Computed values

| compound | space group | case | theory | mean atomic volume [Å^3/atom] | measured |
|---|---|---|---|---|---|
| scandium orthoaluminate | R-3, #148 | - | r2SCAN meta-GGA | 10.0 | ScAlO3 (Pnma): volume = 9.30 Å³/atom (293 K, diffraction) |
| Cu2Te2Se | P-1, #2 | - | r2SCAN meta-GGA | 24.4 | - |
| Cs2AgTaTe4 | Fddd, #70 | - | r²SCAN+rVV10 | 40.2 | - |
| Ti5NbC5 | Cm | - | r2SCAN meta-GGA | 11.3 | - |
| HfTaPd6 | P4/mmm, #123 | - | DFT (PBEsol) | 15.3 | - |
| LaCdO | P4/nmm, #129 | - | r2SCAN meta-GGA | 24.2 | - |
| BaNb4O6 | P4/mmm, #123 | - | r2SCAN meta-GGA | 13.1 | - |
| SVPO | C2/m, #12 | - | r²SCAN+rVV10 | 11.9 | volume = 12.33 Å³/atom (diffraction) |
| CePt3Si | P4mm | - | r2SCAN meta-GGA | 18.4 | - |
| Ti3Pd4Zn4 | C2/m, #12 | - | r2SCAN meta-GGA | 15.3 | - |
| Y2Rh3In5 | Cmc21 | - | r2SCAN meta-GGA | 21.0 | - |
| ScCo3C | Pm-3m, #221 | - | r2SCAN meta-GGA | 11.2 | - |
| Ni2Co(PO4)2 | P21/c, #14 | - | r²SCAN+U | 10.8 | - |
| sodium orthogermanate | P-1, #2 | - | r2SCAN meta-GGA | 13.4 | - |
| Heusler Co2HfSn | - | - | r2SCAN meta-GGA | 15.1 | volume = 15.03 Å³/atom (diffraction) |
| DyNi2In | Pmma | - | r²SCAN+rVV10 | 17.2 | - |
| Ni6SiAs | P4/mmm, #123 | - | r2SCAN meta-GGA | 10.8 | - |
| Y4NCl5 | C2/m | - | vdW-DF3-opt2 | 21.9 | - |
| Ru2Ir | Cmcm, #63 | - | r2SCAN meta-GGA | 13.7 | - |
| Ga3Te2S2 | C2/m | - | r2SCAN meta-GGA | 22.6 | - |
| Hf2ZrN | Cmmm, #65 | treated as non-magnetic | r2SCAN meta-GGA | 17.6 | - |
| Ba2PtGa | R3m, #160 | - | rev-vdW-DF2 | 37.0 | - |
| CdAlSbTe | R3m, #160 | - | HSE06+D3 | 30.4 | - |
| Hf6C5 | C2/m, #12 | - | r2SCAN meta-GGA | 13.6 | - |
| CuGa3P2Se2 | P-4m2, #115 | - | r²SCAN+rVV10 | 20.8 | - |
| YAsS | Pnma, #62 | - | r²SCAN+rVV10 | 20.6 | - |
| La2UTc2 | C2/c, #15 | - | r²SCAN+rVV10 | 24.5 | - |
| Ca2BiO2(AsO4) | Cmc21, #36 | - | r2SCAN meta-GGA | 14.7 | volume = 14.75 Å³/atom (diffraction) |
| carlfriesite (CaTe3O8) | - | - | r²SCAN+rVV10 | 13.2 | volume = 13.37 Å³/atom (diffraction) |
| Ba3In2P4 | C2/c | - | r²SCAN+rVV10 | 29.9 | - |
| Pr3Mg2Zn9 | Immm, #71 | - | r²SCAN+rVV10 | 19.5 | - |
| Rb2As3 | Fmmm, #69 | - | HSE06 hybrid DFT | 36.5 | - |